formula & symmetry & system & method & remark & result & experiment \\
\hline
c-BP & - & +2% uniaxial strain along [110] & HSE06 & - & calculated smallest direct gap 4.085 eV & BP (F-43m): smallest direct gap = 4.25 eV (film, photo- and electroreflectance) \\
tetragonal InLi$_5$F$_8$ & I-4m2, no. 119 & - & HISS & - & calculated smallest direct gap 9.258 eV; orientationally averaged effective hole mass (harmonic average) 3.344 m_e & - \\
orthorhombic HfCu$_2$BaS$_4$ & I222, no. 23 & +2.4% uniaxial strain along [100] & GW (G0W0 from r2SCAN) & - & calculated smallest direct gap 2.412 eV & - \\
stannite-type ZnCu$_2$SiTe$_4$ & - & - & r2SCAN0 & - & calculated smallest direct gap 1.919 eV & band gap = 1.47 eV (stannite, 300 K, direct) \\
NaAgSe & P63/mmc & - & N12-SX & - & calculated smallest direct gap 0.578 eV & - \\
monoclinic Sc$_2$Ag$_2$S$_3$Se & C2, no. 5 & -1% biaxial strain in the (001) plane & r2SCAN & - & calculated smallest direct gap 2.323 eV & - \\
2H-WSe2 & P63/mmc & -1.5% uniaxial strain along [11-20] & GFN1-xTB (tight binding) & - & calculated smallest direct gap 2.050 eV & unstrained WSe2 (2H, P63/mmc): smallest direct gap = 1.78 eV (single crystal, 117 K, A exciton series limit, n = 2 to 5, thickness above 200 nm, exciton absorption series) \\
ZnPbP2 & I-42d & +3% biaxial strain in the (001) plane, other dimensions held & HISS & - & calculated smallest direct gap 0.655 eV; total energy per atom referenced to zero strain 19.98 meV/atom; average in-plane stress (tensile positive) 4.444 GPa & - \\
ferroelectric NbLiO$_3$ & R3c, no. 161 & +2% biaxial strain in the (0001) plane & HSE06 & - & calculated smallest direct gap 5.035 eV & unstrained NbLiO3 (R3c): smallest direct gap = 3.8 eV (single crystal, optical absorption) \\
tetragonal AlMg$_2$NaS$_4$ & I-42m, no. 121 & +2.4% biaxial strain in the (100) plane & LMBJ & - & calculated smallest direct gap 5.055 eV & - \\
orthorhombic Ti$_2$PbCaO$_6$ & Amm2, no. 38 & - & HSE06 & - & calculated smallest direct gap 3.615 eV & - \\
rhombohedral Pt$_2$Zr$_2$GeC & R3m, no. 160 & - & TASK & - & calculated smallest direct gap 0.536 eV & - \\
tetragonal Ac$_2$SeSBr$_2$ & P-4m2, no. 115 & +1% biaxial strain in the (001) plane & r2SCAN+D3(BJ) & - & calculated smallest direct gap 3.627 eV & - \\
orthorhombic In$_2$O$_3$ & Pbcn, no. 60 & - & HSE06 & - & calculated smallest direct gap 2.527 eV & In2O3 (Ia-3): band gap = 2.93 eV (single crystal, photoelectron spectroscopy) \\
Cs2Rb2OIBr & I4mm, #107 & - & AM05 & - & calculated smallest direct gap 1.222 eV & - \\
KAgF6 & R-3m & at 4.5 GPa & HSE06 & - & calculated smallest direct gap 3.346 eV & - \\
wurtzite-kesterite SnZnAg$_2$S$_4$ & - & -0.75% biaxial strain in the (001) plane & HISS+SOC & - & calculated smallest direct gap 2.445 eV; total energy per atom referenced to zero strain 0.707 meV/atom; average in-plane stress (tensile positive) -0.656 GPa & - \\
triclinic GaAgCl$_3$Br & P1, no. 1 & +2% uniaxial strain along [100] & PBEsol & - & calculated smallest direct gap 3.065 eV & - \\
hexagonal GaLaO$_3$ & P6$_3$/mmc, no. 194 & - & HSE06 & - & calculated smallest direct gap 4.314 eV & GaLaO3 (Pnma): band gap = 4.4 eV \\
scheelite-type WCaO$_4$ & - & +1.5% uniaxial strain along [001] & OFR2 & - & calculated smallest direct gap 4.039 eV & - \\
3R-MoS$_2$ & - & +1.2% shear strain between [1-100] and [0001] & GFN1-xTB (tight binding) & doubtful: it relaxed to a cell whose proportions differ from the given one's by over 8% & calculated smallest direct gap 1.378 eV & - \\
trigonal Zn$_2$HgS$_2$Te & P3m1, no. 156 & - & mBJ & - & calculated smallest direct gap 0.907 eV & - \\
LaTeCl & P4/nmm & - & LC-ωPBE & - & calculated smallest direct gap 5.660 eV & - \\
orthorhombic In$_4$PAsSb$_2$ & Pmm2, no. 25 & +1% biaxial strain in the (001) plane & HSE06 & - & calculated smallest direct gap 0.353 eV & - \\